First-principles data

[EV93] MgLaNi2As2 (space group P-3m1): density of states within about 0.2 eV of the Fermi level = 0.512 states/eV per atom
[GGA-PBEsol] A15 Mo3Pt (space group Pm-3n): volume = 15.2 Å³/atom; vs measured: volume 15.50 Å³/atom (diffraction)
[BEEF-vdW] SnCdSe2 (space group R3m): volume = 34.1 Å³/atom
[GGA-PBEsol] Pd9Au2Zn (space group P4/mmm), Li substituting for Pd (site 1 of 4), 1 in 18: density of states within about 0.4 eV of the Fermi level = 0.953 states/eV per atom
[EAM (force field)] ZrTa6W (space group Pm-3): volume = 18.9 Å³/atom
[DD-PBE0] SiC (space group P3m1): calculated widest gap near the Fermi level = 2.666 eV, calculated gap between filled and empty levels = 2.666 eV; vs measured: SiC (α (hexagonal), P63mc): band gap 3.1 eV
[HSE] SnGe11 (space group Pm), neutral Ge vacancy defect (Vac_{Ge}) (site 11 of 11), 24-atom cell: density of states within about 0.4 eV of the Fermi level = 0.123 states/eV per atom
[GGA-PBEsol] Nb4Mo2Si3Ge (space group Amm2): volume = 15.3 Å³/atom
[r2SCAN+rVV10] BeP2 (space group C2/c), Mg-for-P substitution (Mg_{P}) (site 2 of 5), 1 in 32: net spin moment of the cell = 0.994 μB, largest spin moment on one atom = 0.081 μB
[r2SCAN+rVV10] W3Mo2S10, neutral antisite W on the Mo sublattice (W_{Mo}) (site 1 of 2) in a sheet, 30-atom cell: electron affinity = 4.14 eV
[HSE] Sn5Ge10Si (space group P3m1), neutral Sn vacancy (site 4 of 5), 48-atom cell, from the pure elements (remark: doubtful: it includes the strain energy of another functional's geometry): defect formation energy = 2.34 eV
[GGA-PBEsol] Cd3SeTe2 (space group Cc): energy of formation = -0.44 eV/atom
[r²SCAN] Pt2Cu5Ge (space group Pbam): lattice constant a = 5.293 Å, lattice constant b = 10.55 Å, lattice constant c = 3.693 Å, density = 12.57 g/cm³, mean distance to the nearest neighbour = 2.562 Å, shortest distance between two atoms = 2.536 Å
[r2SCAN+SOC] Zr4AgZn(110) (space group P4/mmm), 9.2 Å film: density of states within about 0.2 eV of the Fermi level = 1.095 states/eV per atom
[HSE] Ga6AlP3As4 (space group Cm), Ti substituting for Ga (site 3 of 6), 1 in 18 (remark: doubtful): calculated widest gap near the Fermi level = 1.478 eV, calculated gap between filled and empty levels = 1.478 eV
[HSE] Au6AgIn3 (space group P21/m): density of states within about 0.4 eV of the Fermi level = 0.250 states/eV per atom